crystal & symmetry & case & theory & remark & result & observed \\
\hline
ScSrP & P4/nmm & boron substituting for phosphorus, 1 in 8 & DFT-HSE06 & - & energy of substitution 3.0 eV & - \\
MoMgN$_2$ & P6$_3$/mmc & - & DFT-r2SCAN & - & V/N 10 Å^3/atom & volume 9.68 Å³/atom (298 K, diffraction) \\
ordered Rb0.8K0.2H & R-3m & - & HISS & - & calculated band gap 4.4 eV & - \\
Ca$_3$BPO$_3$ & P6$_3$/mmc & nickel substituting for boron, 1 in 6 & DFT-PBEsol & doubtful & energy of substitution 6.8 eV & - \\
bismuth oxyselenide (Bi$_2$O$_2$Se) & C2/c & (001)-oriented surface, 5.7 Å film & DFT-PBEsol & - & surface formation energy 0.5 J m-2 & - \\
Pd$_4$CaP$_2$ & P4$_2$/mnm & - & DFT-HSE06 & - & calculated band gap 0.0 eV & - \\
Al$_2$Ru$_5$Ta$_2$Ti & P4/mmm & - & DFT-PBEsol & - & electronic DOS in a window of about ±0.2 eV centered on the Fermi energy 0.359 states/eV per atom & - \\
PrAgSb2 & P4/nmm & - & DFT-r2SCAN & doubtful: it includes the strain energy of another functional's geometry & formation energy from the elements -0.8 eV per atom & - \\
Al$_4$Pd$_3$AgSr$_2$ & P$\bar{4}$m2 & - & DFT-r2SCAN & - & calculated band gap 0.0 eV & - \\
Pt2Ni & I4/mmm & (100) surface, 6.8 Å film & N12 & - & work function Φ 4.6 eV & - \\
ZnCoIr$_2$(11$\bar{2}$0) & R3m & 6.7 Å film & DFT-HSE06 & - & magnetization M 0.8 Bohr magnetons per atom & - \\
Ga$_2$Sc$_5$Te & Fmmm & neutral tellurium vacancy, 32-atom cell, from the pure elements & PET-OMAD-S (machine-learned potential) & - & energy of formation 4.2 eV & - \\
Hg$_3$CdTe$_4$ & I$\bar{4}$2m & neutral mercury vacancy (site 1 of 2), 32-atom cell & MS1 & - & calculated HOMO-LUMO gap 0.000 eV & - \\
AlCuSSe & Ama2 & - & PET-MAD-S 1.6 (machine-learned potential) & - & formation energy from the elements -0.8 eV per atom & - \\
Mn$_3$Sb & - & slab cut parallel to the (111) plane, about 9 Å thick & rMS-RPBEl & - & magnetization M 1.9 Bohr magnetons per atom & - \\
Ga$_2$CoFe$_4$(0001) & R$\bar{3}$m & 5.8 Å film & DFT-HSE06 & - & calculated band gap 0.0 eV & - \\
Pd2AuTe6 & P-31m & (11-20) surface, 14.2 Å film & DFT-PBEsol & - & calculated band gap 0.0 eV & - \\
GaAl$_2$In$_3$As$_3$Sb$_3$ & P31m & - & GW (G0W0@HSE06) & - & calculated band gap 0.7 eV & - \\
Bi$_2$Ru & Pnnm & - & DFT-HSE06 & - & V/N 23 Å^3/atom & - \\
Rb2ZrCl4Br2 & C2/m & (010) surface, 14.5 Å film & DFT (LDA) & - & electron affinity χ 4.0 eV & - \\
Sb$_2$SeTe$_2$ & P2$_1$/m & - & PET-MAD-S 1.6+D3(BJ) (machine-learned potential) & - & bulk modulus 28 GPa & Sb2SeTe2 (R-3m): bulk modulus 44 GPa (powder, high-pressure X-ray diffraction) \\
Pt$_4$Mo(110) & I4/mmm & 3.9 Å film & DFT-r2SCAN & - & avg. NN distance r$_{NN}$ 2.633 angstrom; slab thickness d between the centres of the outermost atoms 1.882 angstrom; shortest interatomic distance d$_{min}$ 2.526 angstrom & - \\
ZnZr$_2$HfO & Cmc2$_1$ & - & MACE-MPA-0 (machine-learned potential) & - & isotropic aggregate V$_S$ 2.717 km/s; Θ$_D$ (elastic) 353.0 K & - \\
Cd$_6$YLa & P4/mmm & - & DFT-r2SCAN & - & unit-cell edge length a 5.105 angstrom; lattice parameter c 7.320 angstrom; crystal density 7.855 g/cc; avg. NN distance r$_{NN}$ 3.118 angstrom; mean interatomic distance between cadmium and its 8 nearest neighbouring atoms 3.141 angstrom & - \\
H-phase AlTi$_2$C & - & tin substituting for titanium, 1 in 16 & DFT-r2SCAN & - & electronic DOS in a window of about ±0.4 eV centered on the Fermi energy 0.352 states/eV per atom & - \\
SnGaAg$_{14}$ & Amm2 & - & DFT (LDA) & - & electronic DOS in a window of about ±0.4 eV centered on the Fermi energy 0.285 states/eV per atom & - \\
Ta3Ru2Al & P4/mmm & neutral Ta vacancy (next to 4 Al, 4 Ru and 4 Ta), 24-atom cell & PBEsol+DMFT & - & largest local d moment surviving at long times in the paramagnet 0.083 μ_B; max. instantaneous d moment 1.506 μ_B & - \\
SnCl2 & C2/m & - & r2SCAN+rVV10 & - & reciprocal of the direction-averaged inverse hole effective mass 1.571 m₀ & - \\
SnNiIn & F$\bar{4}$3m & - & WC & - & electronic DOS in a window of about ±0.4 eV centered on the Fermi energy 0.397 states/eV per atom & - \\
Co4Ni3 & Immm & - & DFT-PBEsol & - & magnetization M 1.2 Bohr magnetons per atom & - \\
Al$_3$CuRu$_2$ & P4/mmm & - & DFT-r2SCAN & - & formation energy from the elements -0.6 eV per atom & - \\
Li2SrAsH & Cmcm & - & PET-OMat-S (machine-learned potential) & - & shear modulus (VRH average) 29.94 GPa; polycrystalline Young's modulus (Hill) 70.76 GPa; Hill-averaged Poisson ratio 0.182; isotropic aggregate V$_P$ 4.775 km/s; isotropic aggregate V$_S$ 2.977 km/s; Θ$_D$ (elastic) 376.6 K & - \\